Calculated properties

PtBi (P63/mmc), on the lattice of PtSn | r2SCAN | mean distance to the closest neighbouring atom: 2.748 angstrom | average of the 6 shortest interatomic distances from the Bi site: 2.755 angstrom
YScTa2O8 (C2) | MACE-MPA-0 (machine-learned potential) (remark: without LO-TO splitting) | maximum zone-center phonon frequency (no LO-TO splitting): 784 1/cm
PVSe4 (P-6m2) | PBE+D3(BJ) | magnetization M: 0.15 μB/atom
ordered Cd0.5Zn0.5S (P3m1), (0001) plane strained biaxially by +3% | GLLB-SC | me*: 0.17 m_e
ZnSnN2 (F-43m) | PBE | volume per atom: 14.1 Å^3/atom
ordered CdSe0.5Te0.5 (P-4m2) | SCAN (remark: doubtful: it includes the strain energy of another functional's geometry) | relative energy vs. the R-3m polymorph: -145.4 meV atom⁻¹
ordered Y3In0.5Al0.5N4 (C2/m) | LDA | density ρ: 6.259 g/cm³ | mean distance to the closest neighbouring atom: 2.309 angstrom | lattice parameter along the a axis: 21.52 angstrom | lattice constant b: 3.358 angstrom | unit-cell edge length c: 5.802 angstrom | conventional unit cell angle β: 94.89 degrees
Ca2InVO6 (C2/m) | PBE+U | largest atomic spin magnetic moment: 0.000 Bohr magnetons
SrLaGaO4 (I4mm), uniaxial ε_[110] = +2%, ε⊥ = 0 | PBEsol (remark: without LO-TO splitting) | maximum zone-center phonon frequency (no LO-TO splitting): 622 1/cm [experimental value: unstrained SrLaGaO4 (alloy, I4/mmm): highest zone-centre phonon = 663.2 cm⁻¹ (300 K, infrared reflectance fit)]
L12 FePd3 | MACE-MPA-0 (machine-learned potential) | Hill shear modulus: 80.30 GPa | aggregate Young's modulus Y (VRH): 208.4 GPa | elastic stiffness constant C11: 237.5 GPa | elastic stiffness constant C12: 138.3 GPa | elastic stiffness constant C44: 110.9 GPa | Voigt-Reuss-Hill Poisson ratio ν_VRH: 0.297 [experimental value: C11 = 206 GPa (L12 ordered (Cu3Au type), 80 K), C44 = 90 GPa (L12 ordered (Cu3Au type), 80 K)]
Al2Pt (I4/mcm), at the lattice parameters of Al2Cu | LDA | computed band gap: 0.00 eV [experimental value: unstrained Al2Pt (Fm-3m): band gap = 0 eV (a metal, no gap)]
YAlO3 (R-3c), +1.5% biaxial strain in the (0001) plane | PBE (remark: without LO-TO splitting) | maximum zone-center phonon frequency (no LO-TO splitting): 711 1/cm
ReSSe (R3m) | r2SCAN+rVV10 (remark: doubtful: it includes the strain energy of another functional's geometry) | formation energy from the elements: -0.24 eV per atom
HfGe5N8 (I-4) | PBE (remark: doubtful: it includes the strain energy of another functional's geometry) | formation energy from the elements: -0.22 eV per atom
ZrNb6N7 (R-3m) | PET-OMat-S (machine-learned potential) | formation energy from the elements: -1.04 eV per atom
Nb | PBE | DOS near EF (about ±0.2 eV): 1.469 states/eV per atom | Fermi-surface average of vF: 5.765 10⁵ m/s